orthorhombic LuTcB₂ (space group #62)
functional: r2SCAN meta-GGA
formation enthalpy: -0.69 eV atom⁻¹

hexagonal barium azide (space group #176)
functional: r2SCAN meta-GGA
formation enthalpy: -0.19 eV atom⁻¹
observed: BaN6 (P21/m): formation enthalpy = -22.26 kJ/mol (thermochemical measurement)

orthorhombic BaPdS₂ (space group #63)
functional: r2SCAN+rVV10
formation enthalpy: -1.44 eV atom⁻¹

orthorhombic CsPN₂ (space group #64)
functional: r2SCAN meta-GGA
formation enthalpy: -0.66 eV atom⁻¹

Al2Si2O7 (space group P-31m)
functional: HSE06 hybrid DFT
formation enthalpy: -3.01 eV atom⁻¹
observed: Al2Si2O7 (metakaolinite): formation enthalpy = -792.7 kcal/mol (298 K)

tetragonal SrCu₂O₂ (space group #141)
functional: r2SCAN+rVV10
formation enthalpy: -1.55 eV atom⁻¹

hexagonal lithium fluoride (space group #194)
functional: r2SCAN meta-GGA
formation enthalpy: -3.15 eV atom⁻¹
observed: LiF (Fm-3m): formation enthalpy = -616.9 kJ/mol (298 K, NIST-JANAF thermochemical tables)

trigonal BaMg₂Sb₂ (space group #164)
functional: r2SCAN meta-GGA
formation enthalpy: -0.97 eV atom⁻¹

HfCuSiAs (space group P4/nmm)
functional: r2SCAN+rVV10
formation enthalpy: -0.61 eV atom⁻¹

Pm2Pt4P3 (space group I-4m2)
functional: r2SCAN meta-GGA
formation enthalpy: -1.24 eV atom⁻¹

orthorhombic Ba₄Ti₃O₁₀ (space group #42)
functional: r2SCAN meta-GGA
formation enthalpy: -3.35 eV atom⁻¹

monoclinic CsScSn₂O₆ (space group #12)
functional: r2SCAN+rVV10
formation enthalpy: -2.41 eV atom⁻¹

orthorhombic Lu₂Pt (space group #62)
functional: r2SCAN+rVV10
formation enthalpy: -1.04 eV atom⁻¹

cubic La₄PSe₃ (space group #221)
functional: r2SCAN+rVV10
formation enthalpy: -2.20 eV atom⁻¹

orthorhombic BaCu₄Te₃ (space group #63)
functional: r2SCAN meta-GGA
formation enthalpy: -0.51 eV atom⁻¹

BaCuZnH (space group P4/nmm)
functional: r2SCAN meta-GGA
formation enthalpy: -0.25 eV atom⁻¹

γ-gallium selenide
functional: vdW-DF-cx
formation enthalpy: -0.55 eV atom⁻¹
observed: GaSe (phase not stated): formation enthalpy = -35 kcal/mol, or -0.759 eV/atom (298 K, combustion calorimetry)

rhombohedral MgSc₃Hf₄N₈ (space group #166)
functional: r2SCAN meta-GGA
formation enthalpy: -2.00 eV atom⁻¹

cubic SrCaNF (space group #216)
functional: r2SCAN meta-GGA
formation enthalpy: -2.15 eV atom⁻¹

InAsO4 (space group Cmcm)
functional: DFT (PBE)
formation enthalpy: -1.37 eV atom⁻¹
observed: InAsO4 (phase not stated): formation enthalpy = -233.8 kcal/mol (298 K)

ScTi2AlC (space group P4/mmm)
functional: r2SCAN+rVV10
formation enthalpy: -0.64 eV atom⁻¹

LiMo2Al5 (space group P4/mmm)
functional: r2SCAN meta-GGA
formation enthalpy: -0.28 eV atom⁻¹

triclinic ordered NaAu₄In₀.₅Al₃.₅ (space group #1)
functional: r2SCAN meta-GGA
formation enthalpy: -0.43 eV atom⁻¹

tetragonal Ta₂Te (space group #129)
functional: optB86b-vdW
formation enthalpy: -0.20 eV atom⁻¹